crystal & symmetry & case & theory & remark & result & expt. \\
\hline
copper molybdenum bromide (Cu₂MoBr₆) & No. 148 & - & DFT (PBEsol) & - & magnetization M 0.22 μB/atom & - \\
strontium copper zirconium selenide (Sr₂Cu₂ZrSe₅) & No. 12 & - & r2SCAN meta-GGA & - & ΔEf -1.48 eV/atom & - \\
titanium niobium carbide (TiNbC) & No. 160 & - & DFT (PBEsol) & - & bulk modulus B0 183 GPa & - \\
half-Heusler PtHfGe & - & - & HSE06 hybrid DFT & - & second-order elastic constant C44 90.73 GPa; Poisson's ratio νH in the Hill approximation 0.309; longitudinal sound velocity vl (polycrystalline) 4.519 km/s; vt (polycrystal) 2.376 km/s; elastic Debye temperature θD 295.3 K & - \\
AlB₄N₅ & No. 160 & -1% biaxial strain in the (0001) plane & DFT (PBEsol) & - & calculated min. direct gap 3.570 eV & - \\
Mo-Ni compound MoNi₄ & No. 166 & - & HSE06 hybrid DFT & doubtful: the cell isn't fully relaxed & magnetization M 0.68 μB/atom & - \\
Ga₂B₂AsSb₃ & No. 160 & - & r2SCAN meta-GGA & - & average volume per atom 21.8 A^3/atom & - \\
WGe2 & P6222 & - & DFT (PBEsol) & - & lowest optical-branch frequency at the BZ center (negative for an imaginary mode) 111.5 cm⁻¹ & - \\
Zr-Pd-Al compound Zr₂PdAl₂ & No. 127 & - & EAM (force field) & doubtful: the cell is unstable against strain in DFT & second-order elastic constant C11 -112.5 GPa; second-order elastic constant C12 321.5 GPa; second-order elastic constant C13 100.7 GPa; second-order elastic constant C33 116.0 GPa; second-order elastic constant C44 29.92 GPa & - \\
Ga5P2As2Sb & R3m & +0.5% biaxial strain in the (10-10) plane & PET-OMAD-S (machine-learned potential) & - & energy relative to the unstrained structure 0.455 meV per atom; mean biaxial stress (tension positive) 0.642 GPa & - \\
L12 TiPd3 & Pm-3m & -1% biaxial strain in the (001) plane & revTPSS & - & average volume per atom 14.4 A^3/atom & unstrained TiPd3 (Pm-3m): volume = 13.94 Å³/atom (diffraction) \\
titanium orthosilicate & No. 216 & -1.5% biaxial strain in the (001) plane & MACE-MPA-0 (machine-learned potential) & - & average volume per atom 20.7 A^3/atom & - \\
β-gallium oxide & No. 12 & - & DFT (PBEsol) & - & a-axis length 12.28 Å; lattice parameter b 3.047 Å; lattice parameter c 5.810 Å; crystallographic density Dx 5.895 g/cm3; mean nearest-neighbor separation 1.867 Å; lattice angle β of the conventional cell 103.7 degrees & a = 4.982, c = 13.433 Å (298 K, on the paper's own axes), density = 5.88 g/cm³ (β, X-ray density) \\
Hf-Ag-Ga compound HfAgGa & No. 187 & - & DFT-LDA & - & calculated energy band gap 0.00 eV & - \\
yttrium sodium oxide (YNaO₂) & No. 12 & - & HSE06 hybrid DFT & - & calculated energy band gap 5.93 eV & - \\
Pd-Pt-Cu compound PdPt₅Cu₂ & No. 139 & - & DFT (PBEsol) & - & bulk modulus B0 246 GPa & - \\